DFT results

- SrCaRuGa in Pm: SOGGA11 density of states within about 0.4 eV of the Fermi level 0.680 states/eV per atom
- Pb5SSe2Te2 in C2/m, neutral Cu interstitial, 30-atom cell: GGA-PBEsol calculated widest gap near the Fermi level 0.361 eV, calculated gap between filled and empty levels 0.000 eV
- NbRh<sub>2</sub>Zn (100) surface in I4/mmm, 8.1 Å thick film: r2SCAN+D3(BJ)-ATM surface energy 2.68 J/m2
- Zn<sub>4</sub>STe<sub>3</sub> in Amm2, Se at the Te position (site 1 of 2), sublattice concentration 1/12: GGA-PBEsol calculated widest gap near the Fermi level 0.486 eV, calculated gap between filled and empty levels 0.486 eV
- Ta<sub>2</sub>W<sub>3</sub>Mo<sub>4</sub> (11-20) surface in P-3m1, 4.5 Å thick film: SG4 density of states within about 0.2 eV of the Fermi level 0.925 states/eV per atom
- Pd<sub>3</sub>Al in P4/mbm, Zn at the Al position, sublattice concentration 1/8: SevenNet-l3i5 (machine-learned potential) substitution energy 1.14 eV
- Pd2CuAl3 in P-3m1, neutral Al vacancy (14-fold site), 36-atom cell, from the pure elements: r2SCAN meta-GGA (remark: doubtful: it includes the strain energy of another functional's geometry) formation energy 1.35 eV
- Fe9CoPt2 in P4/mmm: GGA-PBEsol density of states within about 0.4 eV of the Fermi level 0.828 states/eV per atom, spin polarisation near the Fermi level -38.83 %, largest spin moment on one atom 2.819 μB
- Pb<sub>4</sub>SnSe<sub>5</sub> in C2/m: GGA-PBEsol formation energy -0.52 eV/atom
- MgHg3S4 in P-43m, Cl substituting for S, 1 in 32: r2SCAN meta-GGA lattice constant a 5.880 Å, mean distance from the doped site to its 4 nearest neighbours 2.881 Å, change in volume per atom 1.106 %
- ScPtIn2 in Cmcm, (001) surface, 11.4 Å film: r2SCAN+SOC (remark: doubtful: it includes the strain energy of another functional's geometry) surface energy 1.28 J/m2
- WMoCrC3 in Amm2: HSE06 hybrid DFT density of states within about 0.4 eV of the Fermi level 0.175 states/eV per atom
- SrAgZnSi<sub>2</sub> (100) surface in I-4m2, 8.5 Å thick film: HSE06 hybrid DFT density of states within about 0.2 eV of the Fermi level 0.290 states/eV per atom
- AgCd<sub>2</sub>GaTe<sub>4</sub> in I-42m, Sn at the Ga position, sublattice concentration 1/4: r2SCAN meta-GGA calculated widest gap near the Fermi level 0.513 eV, calculated gap between filled and empty levels 0.000 eV
- Mg<sub>2</sub>ZnO<sub>3</sub> in P4/mmm, Bi at the Zn position, sublattice concentration 1/8: SCAN (remark: doubtful: it includes the strain energy of another functional's geometry) substitution energy 6.22 eV
- GeGa<sub>2</sub>O<sub>4</sub> in Ama2, F at the O position (site 1 of 3), sublattice concentration 1/24: HSE06 hybrid DFT (remark: doubtful: it includes the strain energy of another functional's geometry) substitution energy 1.62 eV
- Ti<sub>2</sub>VIr<sub>3</sub> (110) surface in P4/mmm, 8.0 Å thick film: GGA-PBEsol work function 4.50 eV
- Ca<sub>5</sub>Mg<sub>4</sub>Al in P4/mmm: GGA-PBEsol calculated band gap 0.00 eV
- Ga<sub>6</sub>Te<sub>5</sub>Se, Ge at the Ga position (site 2 of 6) in a sheet, sublattice concentration 1/18: r2SCAN meta-GGA (remark: doubtful) work function 4.24 eV
- La<sub>2</sub>Pt<sub>4</sub>Ga<sub>3</sub>Si in C222, neutral Ga vacancy (5-fold site), 30-site supercell, all Δμ = 0 relative to the elemental phases: HSE06 hybrid DFT (remark: doubtful: it includes the strain energy of another functional's geometry) formation energy 2.27 eV
- HfTeSe4 in P2/m: LAK mean electron effective mass 0.20 m_e
- InGaAl2O6 in R-3, Ti substituting for In, 1 in 4: r2SCAN meta-GGA lattice constant a 5.055 Å, lattice constant c 14.07 Å, mean distance from the doped site to its 6 nearest neighbours 2.070 Å, change in volume per atom -1.176 %
- MnP-type palladium monogermanide: GGA-PBEsol volume 15.8 Å³/atom; vs observed: volume = 15.75 Å³/atom (diffraction)
- YScCu (110) surface in I4mm, 9.4 Å thick film: SOGGA (remark: doubtful: it includes the strain energy of another functional's geometry) surface energy 1.19 J/m2